First-principles data

DFT-PBEsol predicts that Li2 Mg1 S1 Se3 Si1 in Cm has a Hill shear modulus of 15.43 GPa, a Young's modulus (Voigt–Reuss–Hill average) of 40.98 GPa, a highest zone-center phonon frequency of the computed cell of 486.5 cm⁻¹, an excess enthalpy over a mechanical mixture of I-42m MgLi2SiS4 and I-42m MgLi2SiSe4 of 2.364 meV atom⁻¹, a Poisson's ratio (Voigt–Reuss–Hill average) of 0.328 and a polycrystalline longitudinal elastic wave velocity vl of 4.386 km/s. DFT-PBEsol predicts that a neutral Si-on-Ni antisite (next to 1 Si and 7 V) in V3CoNi2Si3 in P3m1 (36-atom cell, from the pure elements) has an E_f of -1.21 eV. r²SCAN+D4 gives a neutral vacant Hg site (Vac_Hg) in Cd2 Hg1 Se4 Zn1 in Amm2 (32-atom cell, from the pure elements) an E_f of 2.38 eV. DFT-HSE06 predicts that a (11-20) thin film of F3 Ni1 (about 10 Å thick) has a maximum local spin moment of 0.947 μB. WC gives the Pt2 Sc1 Zn1 (100) surface in I-4m2 (5.7 Å film) an electron work function of 4.42 eV. DFT-PBEsol predicts that the (100) surface of Th2NBiO in I-4m2 (8.1 Å film) has an electron work function of 2.94 eV. DFT-PBEsol predicts that a neutral vacant Y site (Vac_Y) in Fe3 Ni2 Y1 in P6/mmm (36-atom cell) has a DOS near EF (about ±0.4 eV) of 1.130 states/eV per atom, a spin polarization near the Fermi level of -37.09 %, a net magnetic moment of the simulation cell (spin only) of 45.54 μB and a maximum local spin moment of 2.357 μB. DFT-r2SCAN predicts that a neutral vacant Cr site (Vac_Cr) in Ag2 Cr1 O2 in P-3m1 (35-atom cell) has a DOS near EF (about ±0.4 eV) of 0.221 states/eV per atom, a spin polarization near the Fermi level of 74.55 %, a net magnetic moment of the simulation cell (spin only) of 13.46 μB and a maximum local spin moment of 2.060 μB. r²SCAN+D3(BJ)-ATM predicts that a neutral vacant In site (Vac_In) (site 4 of 5) in As6 Ga1 In5 in P3m1 (36-atom cell, from the pure elements) (remark: doubtful) has an E_f of 3.69 eV. TPSS predicts that Ag5 Au4 In4 Ni3 in P-43m (remark: doubtful) has an index of refraction at 193 nm of 1.251 and an imaginary part of the refractive index at 193 nm of 1.609. rMS-RPBEl predicts that the (11-20) surface of ScHfN in P3m1 (4.8 Å film) has a DOS near EF (about ±0.2 eV) of 1.054 states/eV per atom. MACE-MPA-0 (machine-learned potential) gives Ca1 O4 W1 in I4_1/amd a mean atomic volume of 15.8 Å³/atom. In experiments on Ca1 O4 W1 (I41/a), the volume is 13.03 Å³/atom (diffraction). r²SCAN+rVV10+SOC predicts that a neutral Ga vacancy (site 4 of 4) in AuGa5Te8 in C2 (56-atom cell, from the pure elements) (remark: doubtful: it includes the strain energy of another functional's geometry) has an E_f of 2.01 eV. TM predicts that Zn substituting for Al in Ti3Al in I4/mmm (1 in 9) has a DOS near EF (about ±0.4 eV) of 1.070 states/eV per atom. DD-PBE0 gives As on the Se site (As_Se) (site 2 of 5) in Cd8 S3 Se5 in P3m1 (1 in 15) (remark: doubtful: differences from other cells or methods may come from unequal k-meshes, smearings or other settings) a calculated widest gap in the density of states around EF of 0.857 eV. DFT-r2SCAN predicts that the (110) surface of NiCuZnAl in P4mm (4.1 Å film) has an average nearest-neighbor distance of 2.443 Å, a z_max − z_min of the slab's atomic positions of 2.241 Å and a smallest interatomic separation of 2.390 Å. HISS+SOC predicts that Al5 As1 P2 Sb2 in Imm2 has a conduction-band effective mass of 0.33 m_e. DFT-PBEsol gives Hg1 In19 Ti8 in Cmmm (remark: doubtful: the average over energy may be far from the value at the Fermi level itself, and can even change the other way) a DOS near EF (about ±0.4 eV) of 0.699 states/eV per atom. GW (G0W0@HSE06) gives tetragonal BaWO4 a calculated band gap Eg of 7.41 eV. BLYP gives the Pd3 Se1 (110) surface in Cmcm (4.5 Å film) a DOS near EF (about ±0.2 eV) of 0.979 states/eV per atom. LDA (VWN) predicts that Ge on the Li site (Ge_Li) in layered LiNbO2 (1 in 8) has a calculated widest gap in the density of states around EF of 1.624 eV and a calculated HOMO-LUMO energy gap ΔEHL of 0.000 eV. r²SCAN+D3(BJ) gives a neutral vacant In site (Vac_In) in As1 In1 O4 in Cmcm (36-atom cell, from the pure elements) (remark: doubtful: it includes the strain energy of another functional's geometry) an E_f of 10.07 eV. vdW-DF-C09 predicts that a neutral vacant Se site (Vac_Se) (site 3 of 3) in S1 Sb4 Se3 Te2 in Cm (30-atom cell) (remark: doubtful: the cells may differ in a second way, such as a distortion that only some of them made, so their differences needn't come from the stated change) has a calculated HOMO-LUMO energy gap ΔEHL of 0.182 eV. DFT-r2SCAN gives a neutral Rh vacancy in NiRh2Al3 in P-3m1 (36-atom cell, from the pure elements) an E_f of 1.73 eV. DFT-r2SCAN gives In1 N6 Sc4 Y1 in P-3m1 a unit-cell edge length a of 3.254 Å and a cell parameter along the c axis of 15.84 Å. TASK predicts that a (110) film of CV2 (about 7 Å thick, with Mo for the outermost V) has a calculated band gap Eg of 0.00 eV. HSEsol gives P on the C site (P_C) in C1 Ni6 Zn2 in P4/mmm (1 in 4) a DOS near EF (about ±0.4 eV) of 0.292 states/eV per atom. DFT-r2SCAN gives Be on the Sn site (Be_Sn) in ζ′-Au5Sn (1 in 4) a DOS near EF (about ±0.4 eV) of 0.277 states/eV per atom. DFT-PBEsol predicts that Al4 La1 Sc5 in P4/mmm has a single-crystal elastic constant C33 of 80.49 GPa, a single-crystal elastic constant C44 of 68.79 GPa, a Poisson's ratio (Voigt–Reuss–Hill average) of 0.239, a polycrystalline longitudinal elastic wave velocity vl of 5.598 km/s, a S-wave velocity of the polycrystalline material of 3.278 km/s and a Debye characteristic temperature from elastic data of 394.1 K. BLYP gives a (100) thin film of Au1 Ge2 La1 Pd1 (about 9 Å thick (on the ordered crystal's own axes), with Cu for the outermost Au) a DOS near EF (about ±0.2 eV) of 0.678 states/eV per atom. HSE12s gives ZrInSn in Cmcm a DOS near EF (about ±0.4 eV) of 0.422 states/eV per atom. DFT-PBEsol predicts that Zn substituting for Mg in MgRh2Si in P4/mmm (1 in 8) has a DOS near EF (about ±0.4 eV) of 0.331 states/eV per atom.